DFT results

Compound; Symmetry; Case; experiment; Functional; Remark; Result
CdAl2SO3; R-3m; Ag substituting for Cd, 1 in 4; -; PET-OMat-S (machine-learned potential); -; substitution energy 1.80 eV
Ga₂InAs₃; No. 119; (100) surface plane, 4.2 Å film; -; DFT (PBE); -; electron affinity 3.93 eV
BiSbTe₃; No. 11; sheet, 1 layer; -; SevenNet-l3i5+D3(BJ) (machine-learned potential); -; cleavage energy 0.45 J/m2
Sr₃P₄; No. 43; (010) surface plane, 8.6 Å film; -; r2SCAN meta-GGA; -; ionization energy 3.24 eV
ordered MnSi₀.₅Ge₀.₅; No. 4; -; -; PET-OMat-S (machine-learned potential); -; bulk modulus 111 GPa
Mo₅Nb; No. 65; (010) surface plane, 13.3 Å film; -; DFT-LDA; -; density of states within about 0.2 eV of the Fermi level 0.708 states/eV per atom
Bi₂Mg₂Ca; No. 164; (112̄0) surface plane, 7.2 Å film; -; HSE06 hybrid DFT; -; ionization energy 4.49 eV
Al₂Cu₃Ru₃; No. 166; -; -; DFT-LDA; -; "lattice constant a 4.150 Å; lattice constant c 19.88 Å"
In₃PSbAs; No. 25; -; -; DFT (PBEsol); -; volume 29.2 Å³/atom
Bi2Sb2S3Te3; Cm; -; -; r2SCAN+D3(BJ); -; "lattice constant a 7.177 Å; lattice constant b 4.143 Å; lattice constant c 19.80 Å; density 6.481 g/cm³; mean distance to the nearest neighbour 2.911 Å; mean distance from Te to its 3 nearest neighbours 2.978 Å"
wurtzite beryllium monoxide; No. 186; (101̄0) surface plane, 7.0 Å film; BeO (P63mc): electron affinity = 1.5 eV; DFT-LDA; -; electron affinity 1.69 eV
theta-aluminum(III) oxide; -; (110) surface plane, 5.7 Å film; -; r2SCAN meta-GGA; -; ionization energy 7.49 eV
stage-1 LiC₆; -; (101̄0) surface plane, 3.7 Å film; -; optB88-vdW; -; density of states within about 0.2 eV of the Fermi level 0.184 states/eV per atom
Ga₂AlTl₃Zn₃O₁₂; No. 8; -; -; MACE-MPA-0+D3(BJ) (machine-learned potential); -; formation energy -1.63 eV/atom
AlRu₃YSi; No. 187; Al_Y⁰, 36-atom cell, from the pure elements; -; DFT (PBEsol); -; formation energy 3.12 eV
bcc indium metal; -; -; In (I4/mmm): volume = 25.49 Å³/atom (diffraction); PET-OMat-S (machine-learned potential); -; volume 27.7 Å³/atom
K3AuSi3Ge; Pmn21; -; -; r2SCAN meta-GGA; -; "density 3.315 g/cm³; mean distance to the nearest neighbour 2.761 Å; lattice constant a 11.89 Å; lattice constant b 5.949 Å; lattice constant c 6.674 Å; mean distance from Ge to its 4 nearest neighbours 2.559 Å"
La₅Sb₃; No. 193; As_Sb, 1 in 12; -; r2SCAN meta-GGA; -; substitution energy -0.16 eV
Ni₂MgP; No. 62; -; -; r2SCAN meta-GGA; -; calculated band gap 0.00 eV
Ge₃Bi₃SbAs₂Se₁₂; -; sheet; -; DFT (PBEsol); doubtful; electron affinity 4.86 eV
BiSbI₆; No. 146; -; -; PBE+D3(BJ); without LO-TO splitting; highest zone-center phonon frequency 156 cm-1
ordered Ga₀.₅Al₀.₅N; No. 166; V_Al⁰, 32-atom cell, from the pure elements; -; DFT (PBEsol); -; formation energy 7.40 eV
Sb2Se2Te; -; neutral Sb vacancy (next to 3 Se and 3 Te) in a sheet, under +1.5% of biaxial strain in its plane, 35-atom cell, from the pure elements; -; revPBE; doubtful: it includes the strain energy of another functional's geometry; formation energy 2.14 eV
InGaAlP3; Cm; -; -; DFT (PBEsol); -; formation energy -0.38 eV/atom